Simulation summary

We ran r2SCAN+rVV10 on the (110) surface of MnCoO4 (Imma) (8.0 Å film) (remark: doubtful: the run may have ended in a false, metastable or unconverged electronic or spin state) and found that its net moment is 0.83 μB/atom.

We ran HSEsol on HfIr6Si4 (P-6m2) and found that its density of states within about 0.4 eV of the Fermi level is 0.280 states/eV per atom.

We ran PBEsol on the (10-10) surface of Hf6CuAs2 (P-62m) (19.0 Å film) and found that its work function is 3.89 eV.

When Co3B (I-42m) is calculated with PET-OMat-S (machine-learned potential), the volume is 9.2 Å³/atom. Experimentally, Co3B (Pnma) has a volume of 9.54 Å³/atom (diffraction).

When Ti4C2PSe (P-6m2) is calculated with r2SCAN, the energy of formation is -1.21 eV/atom.

We ran PBEsol on Be substituting for Co in L10 CoPt (P4/mmm) (1 in 16) and found that its density of states within about 0.4 eV of the Fermi level is 1.137 states/eV per atom, its spin polarisation near the Fermi level is -53.20 %, its net spin moment of the cell is 33.32 μB and its largest spin moment on one atom is 1.919 μB.

When FeNi4Al (C2/m) is calculated with MACE-MPA-0 (machine-learned potential), the shear modulus (Hill average) is 74.38 GPa, the Young's modulus (Hill average) is 196.1 GPa, the Poisson's ratio (Hill average) is 0.318, the longitudinal speed of sound in a polycrystal is 6.039 km/s, the transverse speed of sound in a polycrystal is 3.119 km/s and the elastic Debye temperature is 460.6 K.

When the (010) YC surface (C2/m) (film 8.7 angstroms in thickness) is calculated with HSE12s, the theoretical band gap is 0.00 eV.

When the (100) In4GaAs2Sb3 surface (Imm2) (film 8.9 angstroms in thickness) is calculated with PBEsol, the ionization energy is 4.63 eV.

When a sheet of MgMn2O8 is calculated with PBEsol, the electron affinity is 6.48 eV.

We ran rVV10 on an atomically thin sheet of PtSe4 (P21/c) (1 layer thick) and found that its energy of formation is -0.04 eV/atom.

We ran r2SCAN on a substitutional Cd impurity at the Rh site in WRh3 (P63/mmc) (1-in-18 replacement) and found that its density of states within about 0.4 eV of the Fermi level is 0.669 states/eV per atom.

We ran r2SCAN on a substitutional Ba impurity at the K site (9-fold site) in Ruddlesden-Popper K3Ni2F7 (1-in-6 replacement) (remark: not the ground state; doubtful) and found that its substitution energy is -1.10 eV.

We ran HSE06 on a neutral native La interstitial in LaTa4O12 (Im-3m) (34-atom simulation cell) and found that its density of states within about 0.4 eV of the Fermi level is 0.123 states/eV per atom.

When Ru4IrRh3Co6 (Pm) is calculated with PBEsol, the energy of formation is 0.11 eV/atom.

When the (110) Sc4TiIn5 surface (P4/mmm) (film 6.6 angstroms in thickness) is calculated with LDA (remark: doubtful: it includes the strain energy of another functional's geometry), the surface energy is 1.34 J/m2.